At the PET-OMat-S (machine-learned potential) level, Fe3Ge (space group Fm-3m) shows a volume per atom of 12 Å³/atom. In the lab, Fe3Ge (P63/mmc) shows a volume of 12.21 Å³/atom (diffraction).
According to MS1, Pd3NiSi4 (space group Pm) has a density of states within about 0.4 eV of the Fermi energy of 0.284 states/eV per atom.
According to r2SCAN+SOC, a (100)-oriented surface of Ti4MoC4 (space group I4/m) (6.8 Å film) has an E_vac − EF of 3.8 eV.
At the GGA-PBEsol level, a (100)-oriented surface of Co3NiCu3 (space group I4mm) (3.7 Å film) shows an avg. NN distance rNN of 2.348 angstrom, a slab thickness between the outermost nuclei of 2.521 angstrom and a minimum nearest-neighbour distance of 2.118 angstrom.
According to WC, the (11-20) surface of CsGeBiBr6 (space group P312) (7.3 Å film) has an ionisation energy of 6.5 eV.
At the r²SCAN level, Zr3Pd2In (space group P4/mmm) shows a density of states within about 0.2 eV of the Fermi energy of 0.801 states/eV per atom.
At the LDA level, a sheet of TaSe2H (space group R3m) (1 layer) shows an ionisation energy of 6.2 eV.
At the GGA-PBEsol level, a (10-10)-oriented film of Nb4V2C3 (about 9 Å thick ({11-20} on the underlying hexagonal axes), with Hf for the outermost Nb) shows an avg. NN distance rNN of 2.045 angstrom, a separation of the outermost nuclei along the surface normal of 7.809 angstrom and a nearest-neighbour distance from a substitution site to the rest of the slab of 2.150 angstrom.
According to HSE, a (0001)-oriented surface of Sr3CoC3N3 (space group P6_3/m) (10.7 Å film) has an avg. NN distance rNN of 1.683 angstrom, a slab thickness between the outermost nuclei of 8.207 angstrom and a minimum nearest-neighbour distance of 1.229 angstrom.
According to HSE, N incorporated on the S sublattice (next to 1 Cd and 3 Mg) in Mg2Cd3S3Se2 (space group Cm) (1 in 9) has a substitution energy E_sub of 4.7 eV.
According to r²SCAN, CaAu5 (space group P6/mmm) has a cell parameter a of 5.557 angstrom and a c of 4.630 angstrom.
At the r²SCAN level, MgZr5Zn4 (space group P4/mmm) shows a density of states within about 0.2 eV of the Fermi energy of 0.369 states/eV per atom.
At the r²SCAN level, Au incorporated on the Cd sublattice in RaCd2Sb2 (space group P-3m1) (1 in 12) shows a cell parameter a of 4.827 angstrom, a c of 8.417 angstrom, a doped-site bond distance d_avg, averaged over the 4 nearest neighbours of 2.973 angstrom and a per-atom volume change ΔV/V0 of -0.278 %.
According to rev-vdW-DF2, Sn5Ge3O8 (space group Pmm2) has a hole eff. mass (directional harmonic avg.) of 1.299 m_0.
At the HISS level, MnIn (space group P4/mmm) shows a calculated bandgap energy of 0.0 eV.
According to PET-OMAD-S (machine-learned potential), ZnGePAs (space group I212121) has a bulk modulus B of 72 GPa.
According to PBEsol+DMFT, Ag incorporated on the Cu sublattice in ZrRhCuSi2 (space group I-4m2) (1 in 5) has a largest screened d-shell local moment in the paramagnetic phase of 0.061 μ_B and an instantaneous d-shell moment (maximum over sites) of 1.131 μ_B.
At the HSE level, In2Ga3P2As3 (space group Cm) shows a calculated largest gap near EF of 0.950 eV and a calculated E_gap (HOMO-LUMO) of 0.950 eV.
According to r²SCAN, PbCd3Se3S (space group Cm) has a ρ_calc of 5.850 g/cm^3, an avg. NN distance rNN of 2.630 angstrom, a cell parameter a of 15.43 angstrom, a unit cell dimension b of 4.391 angstrom, a c of 7.191 angstrom and an angle β between the conventional lattice vectors a and c of 108.6 degrees.
At the HSE level, the (001) surface of LiScF4 (space group I41/a) (7.5 Å film) shows a surface energy of 0.4 J/m².
According to TM, vanadium incorporated on the Ti sublattice in SnB2TiO6 (space group R-3) (1 in 4) (remark: doubtful: it includes the strain energy of another functional's geometry) has a substitution energy E_sub of 2.5 eV.
At the r²SCAN level, a (100)-oriented surface of Sc2Ti2Ge2N (space group I4/mmm) (4.0 Å film) shows an E_vac − EF of 3.3 eV.
At the SOGGA level, a (10-10)-oriented surface of LaScNi2Ga2 (space group P-3m1) (7.4 Å film) (remark: doubtful: the cells may differ in a second way, such as a distortion that only some of them made, so their differences needn't come from the stated change) shows an E_vac − EF of 3.1 eV.
At the HSE level, a (010)-oriented surface of Mg2Cd3Se2Te3 (space group Imm2) (4.5 Å film) shows an electron affinity of 3.4 eV.